DFT results

- ZnO: DFT-PBE cell volume per atom 12.5 A^3/atom [lab value: volume = 11.80 Å³/atom (diffraction)]
- RbOs2O6 beta-pyrochlore, (001)-plane biaxial strain: +3%: DFT-PBEsol cell volume per atom 14.9 A^3/atom [lab value: unstrained RbOs2O6 (Fd-3m): volume = 14.37 Å³/atom (300 K, diffraction)]
- MgFBr [P63/mmc]: DFT-PBEsol cell volume per atom 23.0 A^3/atom
- Cu6InAuS4 [R-3]: DFT-PBE cell volume per atom 17.8 A^3/atom
- Sr3CdFe2O6 [C2/m], (100)-plane biaxial strain: +1.6%: PW91 cell volume per atom 14.8 A^3/atom
- ferberite (FeWO4), under uniaxial strain of +1.6% in the [001] direction: PET-OMat-S (machine-learned potential) cell volume per atom 11.9 A^3/atom [lab value: unstrained FeWO4 (P2/c): volume = 11.26 Å³/atom (diffraction)]
- RbNaH2O2 [Pm], +2% biaxial strain in the (001) plane: SevenNet-0 (machine-learned potential) cell volume per atom 17.7 A^3/atom
- TaNbCN [P3m1], under uniaxial strain of +2.4% in the [0001] direction: PET-OMat-S (machine-learned potential) cell volume per atom 11.5 A^3/atom
- rock salt HfB: PET-OMat-S (machine-learned potential) cell volume per atom 14.1 A^3/atom
- Pt7PdGeSi7 [Pm], -0.75% uniaxial strain along [001]: DFT-PBEsol cell volume per atom 15.0 A^3/atom
- BaMnO3 [R3m], +1.5% biaxial strain in the (0001) plane: DFT-PBEsol cell volume per atom 12.8 A^3/atom [lab value: unstrained BaMnO3 (P63/mmc): volume = 13.54 Å³/atom (diffraction)]
- GaAl2Sb3 [I-4m2]: SevenNet-l3i5 (machine-learned potential) cell volume per atom 30.1 A^3/atom